We ran TPSS on orthorhombic AgPdRhZr (space group Pmmm, orthorhombic) (remark: doubtful: it includes the strain energy of another functional's geometry) and found that its formation energy is -0.57 eV/atom. We ran N12 on tetragonal O4V3 (space group I4/mmm, tetragonal) (at the lattice parameters of Ti3O4) (remark: doubtful) and found that its density of states N(E) averaged over approximately E_F ± 0.2 eV is 0.914 states/eV per atom, its spin polarisation of the electronic states near the Fermi level is 31.14 % and its maximum local spin moment is 1.499 Bohr magnetons. When cubic C4V3Zr (space group Pm-3m, cubic) (at the lattice parameters of TaV3C4) is calculated with PBEsol (remark: without LO-TO splitting), the maximum zone-center phonon frequency (no LO-TO splitting) is 843 1/cm. We ran PBEsol on tetragonal BeCdSe4Zn2 (space group P-42m, tetragonal) (remark: without LO-TO splitting) and found that its maximum zone-center phonon frequency (no LO-TO splitting) is 449 1/cm. We ran r2SCAN on tetragonal F5K2Sc (space group P4/mmm, tetragonal) and found that its calculated lowest direct bandgap is 7.210 eV. When tetragonal CCoLu (space group P42/mmc, tetragonal) is calculated with r2SCAN, the a is 3.594 Å, the lattice constant c is 6.584 Å, the density ρ is 9.602 g/cm^3, the average nearest-neighbour interatomic distance is 2.010 Å and the average nearest-neighbor distance around Lu (CN = 4) is 2.437 Å. We ran PET-OMat-S (machine-learned potential) on Pd8SiGe3 (space group I4mm) and found that its formation energy is -0.52 eV/atom. When trigonal Al5GaN6 (space group P3m1, trigonal) (-3% axial strain in the [0001] direction) is calculated with r2SCAN, the a is 3.120 Å, the lattice constant c is 14.76 Å, the density ρ is 3.853 g/cm^3, the average nearest-neighbour interatomic distance is 1.867 Å, the d_min(N–first shell) is 1.851 Å and the d_max from N to its first coordination shell is 1.929 Å. We ran MACE-MPA-0 (machine-learned potential) on MgZn5CdS7 (space group Cm) and found that its bulk modulus B is 65 GPa. We ran PBEsol on trigonal Au2LaP2Sr (space group P-3m1, trigonal) (-3.6% axial strain in the [11-20] direction) and found that its frequency of the lowest Γ-point optical mode (negative values denote imaginary frequencies) is 56.30 1/cm. When orthorhombic Br3I2In4Tl (space group Imm2, orthorhombic) is calculated with HSE06 (remark: doubtful), the direction-averaged hole mass m_h (harmonic mean) is 0.327 m_0. We ran r2SCAN on orthorhombic Co4Ni (space group Immm, orthorhombic) ((100) in-plane biaxial strain of +1.2%) (remark: without LO-TO splitting) and found that its maximum zone-center phonon frequency (no LO-TO splitting) is 247 1/cm. In experiments on Cu2HgS4Sn (I-42m), the band gap is 0.83 eV (powder, UV/Vis/NIR diffuse reflectance). We ran HISS on kesterite Cu2HgS4Sn and found that its calculated lowest direct bandgap is 1.064 eV. When monoclinic O3S3Ti4 (space group C2, monoclinic) is calculated with PBEsol, the density ρ is 4.003 g/cm^3, the average nearest-neighbour interatomic distance is 2.127 Å, the a is 5.299 Å, the cell parameter along the b axis is 10.23 Å, the lattice constant c is 5.304 Å and the angle β between the conventional lattice vectors a and c is 104.5 degrees. We ran r2SCAN on monoclinic Lu4N2SSeTe (space group Cm, monoclinic) and found that its mean atomic volume is 21.8 Å3/atom. When HfZrTi2S8 (space group P3m1) (-3% uniaxial strain along [11-20], other dimensions held) is calculated with r²SCAN+D3(BJ), the calculated lowest direct bandgap is 0.538 eV. When rhombohedral MnNiSrZn (space group R3m, rhombohedral) is calculated with r2SCAN (remark: without LO-TO splitting), the maximum zone-center phonon frequency (no LO-TO splitting) is 236 1/cm. When BaSrGe (space group F-43m) is calculated with MS-PBEl (remark: doubtful), the direction-averaged hole mass m_h (harmonic mean) is 0.665 m_0. When orthorhombic Ti3N4 (trititanium tetranitride) (space group Pnma, orthorhombic) is calculated with PBEsol (remark: doubtful: differences from other cells or methods may come from unequal k-meshes, smearings or other settings), the frequency of the lowest Γ-point optical mode (negative values denote imaginary frequencies) is 38.44 1/cm. When tetragonal BaSr2Zn (space group I4/mmm, tetragonal) is calculated with HSE06, the calculated energy band gap is 0.00 eV. We ran GW (G₀W₀@PBEsol) on tetragonal Al2As2GaSb (space group I-4m2, tetragonal) and found that its calculated lowest direct bandgap is 1.735 eV. We ran LAK on rhombohedral BClLa2 (space group R-3m, rhombohedral) and found that its formation energy is -1.10 eV/atom. When trigonal Ga3InSeTe3 (space group P3m1, trigonal) ((0001) in-plane biaxial strain of -0.75%) is calculated with rVV10 (remark: without LO-TO splitting), the maximum zone-center phonon frequency (no LO-TO splitting) is 269 1/cm. When InAl2N3 (space group P3m1) (+1.5% uniaxial strain along [0001]) is calculated with PBEsol+D3(BJ), the mean atomic volume is 12.1 Å3/atom.